Within SevenNet-l3i5+D3(BJ) (machine-learned potential), BiSbNb2O8 in P-1 is found to have a transverse sound velocity v_t of the polycrystalline aggregate of 2.498 km s⁻¹ and a θ_D from the mean sound velocity of 344.7 K.
K3H2Cl in P-3m1, no. 164 was studied in PBEsol+D3(BJ)-ATM, where its E_form equals -0.88 eV atom⁻¹.
Within DFT-LDA, PdPt in P63/mmc, no. 194 is found to have an average volume per atom of 14.4 Å^3/atom.
Within hybrid DFT (HSE06), Al5As3P2 in R3m, no. 160 is found to have a calculated energy gap of 2.04 eV.
Within hybrid DFT (HSE06), Ba2LaO3F in P4/nmm is found to have a calculated direct band gap of 3.923 eV.
Within DFT (PBEsol), CdZnHgMgTe4 in Cm, no. 8 (-3% equibiaxial strain in (010)) is found to have a softest optical mode frequency at q = 0 (negative if unstable) of 22.17 cm-1.
RhPtB2 in I-4m2, no. 119 (at 4.5 gigapascals) was studied in HISS+SOC, where its calculated energy gap equals 0.00 eV.
Au3BaGe in I4mm, no. 107 was studied in r2SCAN+SOC, where its average volume per atom equals 23.2 Å^3/atom.
CsCl-type ZnY was studied in AM05, where its calculated energy gap equals 0.00 eV. As measured, it has a band gap of 0 eV (a metal, no gap).
Within OFR2, SnNiNb in F-43m, no. 216 is found to have a density of states within about 0.2 eV of the Fermi energy of 1.237 states/eV per atom and an average electron speed at the Fermi level of 2.262 10⁵ m/s.
Ga2Sc in P21/m, no. 11 was studied in DFT (r2SCAN), where its average volume per atom equals 18.3 Å^3/atom. Experimentally, Ga2Sc (Imma) has a volume of 18.06 Å³/atom (diffraction).
Within PET-OMat-S (machine-learned potential), W2Mo2Al3Pt in Cmm2 is found to have an E_form of -0.16 eV atom⁻¹.